Computed values

When defect chalcopyrite cadmium aluminum selenide is calculated with PBE0@PBE, the calculated Eg^dir is 3.681 eV. In experiments on it, the band gap is 3.08 eV (13 K, optical energy gap).
We ran PBE on Au2GeO2 [C2/c, no. 15] (at the lattice parameters of Ag2GeO2) and found that its calculated Eg^dir is 1.103 eV.
When GaInSc2S6 [R3, no. 146] is calculated with vdW-DF-cx, the average electron effective mass is 1.13 m₀.
We ran PET-OMat-S (machine-learned potential) on B1 lead sulfide (remark: without LO-TO splitting) and found that its highest Γ-point phonon frequency is 42 cm⁻¹. When PbS (Fm-3m) is measured, the highest zone-centre phonon is 65.04 cm⁻¹ (300 K, zone-centre TO phonon).
When a sheet of ReTeSe is calculated with PET-OMat-S (machine-learned potential), the in-plane ⟨Y2D⟩ is 49.11 N/m.
We ran PBE+D3(BJ) on HgCdCl4 [P-4m2, no. 115] and found that its softest optical mode frequency at q = 0 (negative if unstable) is 10.20 cm⁻¹, its ⟨ε∞⟩ is 4.170 and its static refractive index n(0) averaged over directions is 2.042.
When Sn4S7Se [P3m1, no. 156] (biaxially strained by +2.4% in the (0001) plane) is calculated with PBE+D3(BJ), the out-of-plane strain ε⊥ for the (0001) orientation is -2.460 %.
When Cs2KMnF7 [P4/mbm] is calculated with PBE+U, the largest local spin magnetic moment μ_spin is 2.970 Bohr magnetons.
We ran PBEsol+U on V2LaLiO7 [I-4m2, no. 119] and found that its hole effective mass (harmonic mean over directions) is 1.338 m₀.
We ran PBE+D3(BJ) on GeSe2 [P-3m1] and found that its volume per atom is 22.2 Å3/atom.
We ran HSE06 on RbAu3PI [P3m1] (+4.5% shear strain between [11-20] and [0001]) and found that its calculated bandgap energy is 0.64 eV.
When MnNi3 [P-6m2] is calculated with PBEsol, the N(E) within ~0.2 eV of EF is 1.615 states/eV per atom, the average Fermi velocity is 2.210 10⁵ m/s, the electron spin polarization in an energy window around EF is -23.44 % and the largest local spin magnetic moment μ_spin is 0.497 Bohr magnetons. Measurements on MnNi3 (phase not stated) find an ordered moment of 3.2 μB (for Mn, ordered alloy, approximate, neutron diffraction and magnetization).
We ran PET-OMat-S (machine-learned potential) on Cu6PtCo [P-6m2, no. 187] (remark: without LO-TO splitting) and found that its highest Γ-point phonon frequency is 238 cm⁻¹.
When HfCu3TlSe4 [P-43m, no. 215] is calculated with revPBE, the hole effective mass (harmonic mean over directions) is 0.765 m₀.
We ran PBEsol on MoIrO5 [Amm2, no. 38] (biaxially strained by -2.4% in the (001) plane, cell otherwise fixed) and found that its N(E) within ~0.2 eV of EF is 0.247 states/eV per atom, its strain energy is 32.11 meV/atom and its direction-averaged in-plane stress σip (positive for tension) is -17.12 GPa.
When CeBaNaAsO6 [F-43m, no. 216] (biaxially strained by -4.5% in the (001) plane, cell otherwise fixed) is calculated with PET-OMat-S (machine-learned potential), the strain energy is 67.84 meV/atom and the direction-averaged in-plane stress σip (positive for tension) is -19.67 GPa.
When CuBrCl [Imm2, no. 44] is calculated with LDA, the net spin moment is 0.00 Bohr magnetons per atom.
We ran PBEsol on Mo2Re [Fmmm] and found that its volume per atom is 15.1 Å3/atom.
When manganese(II) bromide (MnBr2) [C2/m, no. 12] (biaxially strained by -0.8% in the (001) plane) is calculated with r2SCAN+rVV10 (remark: doubtful), the hole effective mass (harmonic mean over directions) is 1.324 m₀.
We ran PBE on FeSb [P63/mmc] (spins ferromagnetic) and found that its volume per atom is 17.5 Å3/atom.
We ran LDA on Al2GaYN4 [C2/m, no. 12] and found that its formation enthalpy is -1.48 eV/atom.
When Al3P2As [Cc] is calculated with PET-MAD-S 1.6 (machine-learned potential), the formation enthalpy is -0.69 eV/atom.
When beta-titanium is calculated with r2SCAN, the N(E) within ~0.2 eV of EF is 2.225 states/eV per atom and the average Fermi velocity is 3.025 10⁵ m/s.
When Mn3Y2Sb3O14 [C2/m, no. 12] is calculated with PBE+U, the largest local spin magnetic moment μ_spin is 4.660 Bohr magnetons.
We ran PBE on CsCl-type GaNi (biaxially strained by -3% in the (110) plane, cell otherwise fixed) and found that its calculated bandgap energy is 0.00 eV.
We ran LDA on zirconium monosulfide (ZrS) [P4/nmm, no. 129] (biaxially strained by -2.25% in the (001) plane, cell otherwise fixed) and found that its average nearest-neighbor distance is 2.538 Å, its shortest Zr nearest-neighbour distance is 2.538 Å and its longest center-to-vertex distance in the Zr coordination polyhedron is 2.721 Å.
We ran PET-MAD-S 1.6 (machine-learned potential) on TeMoS6 [P4/mmm, no. 123] and found that its volume per atom is 28.9 Å3/atom.
We ran PBE+D3(BJ) on GaInSSe [P-6m2, no. 187] (-3% [0001] uniaxial strain, lateral dimensions fixed) and found that its strain energy is 3.443 meV/atom and its uniaxial stress σ (positive in tension) is -1.474 GPa.
We ran SevenNet-0 (machine-learned potential) on Rb3CsH2Br2 [I4/mmm, no. 139] and found that its G_Hill is 14.18 GPa, its Young's modulus (Voigt–Reuss–Hill average) is 35.40 GPa, its C11 is 39.32 GPa, its C12 is 2.72 GPa, its C13 is 22.35 GPa and its C33 is 59.46 GPa.
We ran PBE on Sn2GeSi7 [Cm, no. 8] and found that its calculated Eg^dir is 0.533 eV.
When ScBaSiH [P3m1, no. 156] (at the lattice parameters of BaAlSiH) is calculated with MS2, the calculated Eg^dir is 1.370 eV.
When SnSi7 [P-43m, no. 215] is calculated with PET-OMat-S (machine-learned potential), the volume per atom is 22.0 Å3/atom.